DFT results

compound	space group	case	functional	remark	result	measured
AgNi8Y3	Cm, #8	neutral nickel vacancy (site 3 of 4), 36 atoms/cell	HSEsol	-	density of states within about 0.4 eV of the Fermi level 0.501 states/eV per atom	-
Ba5Mg4In4	P-1	neutral H interstitial, 26-atom cell, from the pure elements	PBEsol	-	defect formation energy -0.65 eV	-
AlTi4SiN2	P-6m2, #187	-	HSE12s	-	density of states within about 0.2 eV of the Fermi level 0.365 states/eV per atom	-
PdTi2Si2	P4/mbm, #127	neutral silicon on the titanium site, 30-atom supercell, referenced to the pure elements	r2SCAN	-	defect formation energy 3.39 eV	-
Ti3Ge	Pm-3n, #223	neutral titanium on the germanium site, 32 atoms/cell	HISS	-	density of states within about 0.4 eV of the Fermi level 0.890 states/eV per atom	-
Ni2CuIn	I-4m2	neutral In vacancy, 32-atom cell	HSE06	doubtful: the average over energy may be far from the value at the Fermi level itself, and can even change the other way	density of states within about 0.4 eV of the Fermi level 0.432 states/eV per atom	-
Ga2In3Te5(1 1 0) slab	I4/mmm, #139	film 6.1 angstroms in thickness	PBEsol	-	surface energy 0.18 J/m²	-
Cu6La2P3	P-62m, #189	-	HSE06	doubtful: it includes the strain energy of another functional's geometry	energy of formation -0.68 eV per atom	-
double perovskite Ca2FeOsO6	P21/c	Nb substituting for Os, 1 in 4	HSE06	doubtful	calculated widest gap near the Fermi level 2.249 eV; calculated gap between filled and empty levels 2.249 eV; net spin moment of the cell 11 μB; largest spin moment on one atom 4.179 μB	undoped Ca2FeOsO6 (P21/c): band gap 1.2 eV
CrV11(0 1 0) slab	Cmmm, #65	film 6.3 angstroms in thickness	r2SCAN+rVV10	-	density of states within about 0.2 eV of the Fermi level 1.453 states/eV per atom	-
AuPd2RhMg4(11-20) slab	R-3m, #166	film 11.1 angstroms in thickness	rev-vdW-DF2	doubtful: it includes the strain energy of another functional's geometry	surface energy 1.28 J/m²	-
InPd9Mg2	P4/mmm, #123	-	r2SCAN	-	density of states within about 0.4 eV of the Fermi level 0.782 states/eV per atom	-
monoclinic CdCs2I4	P21/m, #11	calcium substitutional on cadmium, sublattice concentration 1/4	r2SCAN	-	lattice constant a 8.218 Å; lattice constant b 8.501 Å; lattice constant c 11.03 Å; mean distance from the doped site to its 4 nearest neighbours 2.959 Å; change in volume per atom 2.146 %	-
HgMgSe2	P21/m, #11	-	r2SCAN	-	calculated widest gap near the Fermi level 0.898 eV; calculated gap between filled and empty levels 0.898 eV	-
CuAgLaGe2(1 0 0) slab	I-4m2, #119	film 8.5 angstroms in thickness	r2SCAN	-	surface energy 1.27 J/m²	-
AlFeO4	I41md, #109	neutral oxygen vacancy (next to 2 Al and 1 Fe), 36 atoms/cell	r2SCAN-L	not the ground state	net spin moment of the cell 18 μB; largest spin moment on one atom 2.895 μB	-
In2Mg2Co	P4/mmm, #123	-	r2SCAN	-	energy of formation 0.18 eV per atom	-
Al4YMg(10-10) slab	P-3m1, #164	film 9.5 angstroms in thickness	r2SCAN	-	work function 3.42 eV	-
TiNb2Mo3	P4/mmm	Cr substituting for Nb, 1 in 8	HSE06	-	density of states within about 0.4 eV of the Fermi level 0.858 states/eV per atom	-
Ga3MgBa	I-4m2, #119	-	r2SCAN	-	calculated band gap 0.00 eV	-
CrHf2N3	P-3m1, #164	manganese substitutional on chromium, sublattice concentration 1/8	r2SCAN+rVV10	doubtful: it includes the strain energy of another functional's geometry	substitution energy 0.08 eV	-
YSc3Cu4	P4/mmm	Hf substituting for Sc (site 1 of 3), 1 in 12	TM	-	density of states within about 0.4 eV of the Fermi level 0.818 states/eV per atom	-
In3BAs2Sb2(0 1 0) slab	Cm, #8	film 8.4 angstroms in thickness	HISS+SOC	-	calculated band gap 1.39 eV	-
CoIrMo2	P4/mmm, #123	-	PBEsol	-	calculated band gap 0.00 eV	-